| compound | symmetry | case | theory | remark | V/N [Å³/atom] | measured |
|---|---|---|---|---|---|---|
| orthorhombic ordered CsCaP0.5As0.5 | #51 | - | DFT-r2SCAN | - | 36.1 | - |
| tetragonal intermetallic BaZnIn6 | #123 | - | PET-MAD-S 1.6 (machine-learned potential) | - | 27.5 | - |
| tetragonal intermetallic NbCu3 | #139 | - | DFT-r2SCAN | - | 13.1 | - |
| CoAgCu2 | P2/m | - | MACE-MPA-0 (machine-learned potential) | - | 13.4 | - |
| trigonal indium zirconium iodide (In2ZrI6) | #162 | at 3 GPa | rev-vdW-DF2 | - | 35.7 | - |
| monoclinic C2H6Zn | #14 | at 3 GPa | rVV10 | - | 8.0 | C2H6Zn (P21/c) at ambient pressure: volume = 10.61 Å³/atom (150 K, diffraction) |
| monoclinic C10H6B2F4N4 | #12 | at 4 GPa | MACE-MPA-0+D3(BJ) (machine-learned potential) | - | 9.4 | C10H6B2F4N4 (C2/m) at ambient pressure: volume = 11.02 Å³/atom (295 K, diffraction) |
| Ni (nickel) | - | uniaxial strain ε = -0.75% along [111] | DFT-r2SCAN | - | 10.5 | unstrained Ni (Fm-3m): volume = 10.94 Å³/atom (diffraction) |
| orthorhombic GeTe (germanium(II) telluride) | #51 | - | r2SCAN+D3(BJ) | - | 34.2 | GeTe (Fm-3m): volume = 27.16 Å³/atom (diffraction) |
| C24H16N2 | P21/c | - | r2SCAN+D3(BJ) | - | 9.1 | volume = 9.37 Å³/atom (113 K, diffraction) |
| rhombohedral perovskite lanthanum aluminium oxide | - | - | DFT-HSE06 | - | 10.8 | volume = 11.05 Å³/atom (diffraction) |
| orthorhombic Ca2LaPt2PdGa3 | #38 | - | SG4 | - | 19.9 | - |
| YB6 | Pm-3m | - | HISS | - | 9.6 | - |
| rhombohedral ScH3 (scandium(III) hydride) | #167 | at 10 GPa | WC | - | 8.0 | - |
| orthorhombic AgSbTe2 (silver antimony ditelluride) | #65 | - | DFT-PBEsol | - | 26.7 | AgSbTe2 (P4/mmm): volume = 27.91 Å³/atom (293 K, diffraction) |
| orthorhombic La4GePTe2 | #65 | - | MACE-MPA-0 (machine-learned potential) | - | 31.7 | - |
| Ba2IrO6 | Fm-3m | +3% biaxial strain in the (110) plane | PET-OMat-S (machine-learned potential) | - | 16.4 | - |
| tetragonal intermetallic LaNiGa3 | #107 | uniaxial strain ε = +1.5% along [001] | PET-OMat-S (machine-learned potential) | - | 19.1 | - |
| GaB4As3PSb | P1 | +1% biaxial strain in the (100) plane | SevenNet-l3i5+D3(BJ) (machine-learned potential) | - | 15.3 | - |
| tetragonal EuRu2SiP | #107 | - | DFT-PBEsol | - | 16.3 | - |
| orthorhombic ordered In0.2Ga0.8P0.8Sb0.2 | #44 | biaxial ε∥ = -2%, (001) plane | GFN1-xTB (tight binding) | - | 23.5 | - |
| Ag2CoSnS4 | I-4 | +1% biaxial strain in the (001) plane | MACE-MPA-0 (machine-learned potential) | - | 22.9 | - |
| monoclinic CCl3F3Si | #12 | uniaxial strain ε = +0.8% along [100] | r2SCAN+D3(BJ)-ATM | - | 21.0 | unstrained CCl3F3Si (C2/m): volume = 21.24 Å³/atom (diffraction) |
| CrPd3Au | C2/c | spins ferromagnetic | DFT-PBEsol | - | 14.8 | - |
| purple plague (AuAl2) | Fm-3m | -1% uniaxial strain along [110] | MACE-MPA-0 (machine-learned potential) | - | 18.5 | unstrained AuAl2 (Fm-3m): volume = 18.00 Å³/atom (diffraction) |
| cubic intermetallic CoIr3 | #221 | - | DFT-PBEsol | - | 13.2 | - |
| monoclinic ZnCdHg4Se2Te4 | #5 | - | DFT-PBEsol | doubtful: it relaxed to a cell whose proportions differ from the given one's by over 8% | 27.9 | - |
| perovskite lanthanum titanium trioxide | #62 | uniaxial strain ε = +1.6% along [001] | DFT-r2SCAN | - | 12.4 | unstrained LaTiO3 (Pnma): volume = 12.52 Å³/atom (diffraction) |
| trigonal strontium niobium selenide (SrNb2Se6) | #162 | - | rSCAN | - | 28.4 | - |
| rhombohedral yttrium manganese zirconium sulfide (Y2MnZrS6) | #146 | biaxial ε∥ = +0.8%, (10-10) plane | PET-OMat-S (machine-learned potential) | - | 23.1 | - |
| tetragonal manganese iridium copper germanide (MnIr4CuGe2) | #123 | - | PET-OMat-S (machine-learned potential) | not the ground state | 14.0 | - |
| monoclinic ordered PbS0.5Te0.5 | #12 | - | SevenNet-l3i5 (machine-learned potential) | - | 30.9 | - |